DFT results

formula & space group & case & functional & result & experiment \\
\hline
Fe2 O4 Y1 & No. 5 & - & r2SCAN & largest spin moment on one atom 3.950 μB & - \\
calcite-type manganese(II) carbonate & - & -1.5% biaxial strain in the (10-10) plane, other dimensions held & PBE & largest spin moment on one atom 4.375 μB; energy relative to the unstrained cell 3.861 meV/atom; mean in-plane stress, positive in tension -3.582 GPa & unstrained MnCO3 (calcite, R-3c): ordered moment = 5 μB (for Mn) \\
KBiRu2O6 & Imm2 & -4.5% uniaxial strain along [001] & HSE06 & largest spin moment on one atom 1.428 μB & - \\
B2 Fe1 N3 & No. 155 & - & r2SCAN & largest spin moment on one atom 1.771 μB & - \\
lithium metavanadate & No. 15 & - & r2SCAN & largest spin moment on one atom 0.000 μB & - \\
Ba4FeNiO8 & Pc & +1.5% biaxial strain in the (001) plane & PBE & largest spin moment on one atom 2.578 μB; energy relative to the unstrained cell 1.011 meV/atom; mean in-plane stress, positive in tension 0.999 GPa & - \\
Fe5 Na1 O18 Ta4 & No. 8 & - & r2SCAN & largest spin moment on one atom 4.080 μB & - \\
Cl6 Cr1 V1 & - & freestanding sheet & HSE06 & largest spin moment on one atom 3.000 μB & - \\
O7 P2 V1 & No. 14 & -0.8% biaxial strain in the (001) plane & PBEsol & largest spin moment on one atom 0.802 μB; energy relative to the unstrained cell 0.703 meV/atom; mean in-plane stress, positive in tension -1.102 GPa & - \\
Y4Fe9Si5 & R3m & - & PBE & largest spin moment on one atom 1.700 μB & - \\
Fe1 Ni1 O2 & No. 12 & +1% uniaxial strain along [010] & PBE+U & largest spin moment on one atom 3.535 μB & - \\
K2CuCl4 & P4/mmm & on the lattice of K2PdCl4 & r2SCAN & largest spin moment on one atom 0.556 μB & - \\
europium titanium oxide & No. 221 & +1% uniaxial strain along [110] & PBE & largest spin moment on one atom 6.497 μB; energy relative to the unstrained cell 0.816 meV/atom; uniaxial stress, positive in tension 2.406 GPa & - \\
Hf1 O4 V1 & No. 115 & - & PBEsol+U & largest spin moment on one atom 1.111 μB & - \\
Cd1 Mn1 O6 Ti2 & No. 146 & +3.6% shear strain between [11-20] and [0001] & PBE & largest spin moment on one atom 3.987 μB; energy relative to the unstrained cell 1.732 meV/atom; shear stress 1.331 GPa & - \\
chromium phosphorus tetrasulfide & No. 12 & - & r2SCAN+rVV10 & largest spin moment on one atom 2.992 μB & ordered moment = 2.8 μB (for Cr, 3 K, neutron powder diffraction) \\